hexagonal FeSe (11-20), 7.7 Å film; PBE; density of electronic states g(E) within roughly 0.4 eV on either side of the Fermi level: 1.324 states/eV per atom; spin polarisation in the vicinity of the Fermi level: -34.81 %; highest spin magnetic moment among all atomic sites: 3.057 μB
ordered Mg0.5Zn0.5Ga2O4 (space group F-43m); PBE; formation energy per atom: -1.95 eV/atom
GaSe, 2D sheet, under -0.8% of biaxial strain in its plane; PBEsol; a: 3.722 Å; height difference Δz between the highest and lowest atoms: 4.837 Å
La2YScO6 (space group Pm); PBE; Hill-averaged shear modulus GH: 32.05 GPa; E_Hill: 82.27 GPa; largest normal-mode wavenumber at the simulation cell's Brillouin-zone center: 566.1 cm^-1; Poisson's ratio (Hill): 0.283; speed of sound (longitudinal, polycrystalline): 4.592 km s⁻¹; polycrystalline shear wave velocity: 2.525 km s⁻¹
ordered Sn0.125Ge0.875 (space group P3m1), neutral Sn_Ge center (site 3 of 7), 32-atom cell, Sn-rich; PBE (remark: doubtful); defect formation enthalpy ΔHf: 0.22 eV
Mg2ZnO3 (space group P-3m1); PBE+D3; computed widest DOS gap near the Fermi level EF: 3.195 eV; computed highest occupied to lowest unoccupied eigenvalue gap: 3.195 eV
BiSbSe3 (space group Cc); HSE06@PBE; computed minimum vertical band gap: 1.158 eV
ordered Hf0.6Zr0.4N (space group R-3m), Cl_N center (site 1 of 3), 20% Cl; PBE; density of electronic states g(E) within roughly 0.4 eV on either side of the Fermi level: 0.392 states/eV per atom
MnP-type NiSi (space group Pnma), As_Si center, 1 in 16; PBE; density of electronic states g(E) within roughly 0.4 eV on either side of the Fermi level: 0.313 states/eV per atom
WMoO6 (space group Pm), sheet, 2 layers; PBEsol (remark: doubtful); IP: 7.44 eV
AlGa2N3 (100) (space group Imm2), 4.7 Å film; r²SCAN; computed band-gap energy: 1.71 eV [lab value: AlGa2N3 (alloy, P63mc): band gap 4.09 eV (film, photoluminescence peak)]
In2Ga4Sb3As3 (space group P3m1), neutral Ga_i center, 36-atom cell; LDA; computed highest occupied to lowest unoccupied eigenvalue gap: 0.000 eV
PdPb2 (space group I4/mcm); PBEsol; density of electronic states g(E) within roughly 0.2 eV on either side of the Fermi level: 0.489 states/eV per atom
ordered Hf0.5Ti0.5N (110) (space group P4/mmm), 8.8 Å film; r²SCAN; avg. NN distance rNN: 2.095 Å; film thickness measured between the outermost atomic centers: 6.691 Å; minimum atomic pair distance r_min: 1.965 Å
Mg3Cd (space group P63/mmc), (0001) surface, 5.1 Å film; PBE; work function φ: 3.87 eV
Ca2NBr (space group R-3m), neutral Ca vacancy, under +2.25% of biaxial strain in the (0001) plane (on the ordered crystal's own axes), 28-atom cell, from the pure elements; LDA (remark: doubtful: it includes the strain energy of another functional's geometry); defect formation enthalpy ΔHf: 5.88 eV
ZnTe (space group F-43m), (110) surface, 13.1 Å film; WC; computed band-gap energy: 1.51 eV [lab value: bulk ZnTe (cubic, F-43m): band gap 2.26 eV (300 K)]
W3GeSi5 (010) (space group Fmm2), 6.9 Å film; r²SCAN (remark: doubtful: it includes the strain energy of another functional's geometry); γ_surf: 2.45 J m⁻²
ordered AlP0.5Sb0.5 (11-20) (space group R3m), 8.2 Å film; HSE06; computed band-gap energy: 1.49 eV
muriate of potash (space group Pm-3m, #221), substitutional rubidium impurity at the potassium site, on 1 of 16 sublattice sites; MACE-MPA-0 (machine-learned potential); substitution energy E_sub: 0.03 eV
eta2-AlCu (space group C2/m), In_Al center (next to 5 Al and 6 Cu), 1 in 15; r²SCAN; density of electronic states g(E) within roughly 0.4 eV on either side of the Fermi level: 0.189 states/eV per atom
HfO2, film, in (100) orientation,, about 8 Å thick, with S for the outermost O; HSE06@PBE; computed band-gap energy: 2.66 eV
ScInSb2Te6, neutral In_Sb center (site 1 of 2) in a sheet, 20-atom cell, from the pure elements; PBE (remark: doubtful: it includes the strain energy of another functional's geometry); defect formation enthalpy ΔHf: -0.37 eV
chalcopyrite AgInSe2 (space group I-42d), (110) surface, 8.6 Å film; r²SCAN; γ_surf: 0.35 J m⁻²
RbLaRu2O6 (space group P4/mmm), neutral O vacancy (site 1 of 3), 30-atom cell; PBE; density of electronic states g(E) within roughly 0.4 eV on either side of the Fermi level: 0.623 states/eV per atom; spin polarisation in the vicinity of the Fermi level: -2.35 %
ordered Si0.5Sn0.5 (010) (space group Amm2), 10.7 Å film, hydrogen-capped; r2SCAN+D3(BJ); computed minimum vertical band gap: 0.301 eV
MgGeTi2O6 (space group R3), neutral V_Ge center, 40-atom cell, from the pure elements; MACE-MPA-0 (machine-learned potential); defect formation enthalpy ΔHf: -1.09 eV
TiGeSi (001) (space group P2/c), 8.6 Å film; MACE-MPA-0 (machine-learned potential); γ_surf: 1.53 J m⁻²
ordered W0.5Mo0.5 (010) (space group Cmmm), 4.5 Å film; r²SCAN; work function φ: 4.52 eV
RuCo5 (space group C2/m), (100) surface, 12.2 Å film; PBEsol; spin polarisation in the vicinity of the Fermi level: -21.05 %; highest spin magnetic moment among all atomic sites: 1.745 μB
monoclinic KH2N (space group P21/m); PBE; mean N–neighbor distance (2 nearest neighbors): 1.032 Å
ordered InSe0.75S0.25 (space group P3m1), neutral V_Se center (site 1 of 3), 32-atom cell, from the pure elements; r2SCAN+D3(BJ); defect formation enthalpy ΔHf: 2.65 eV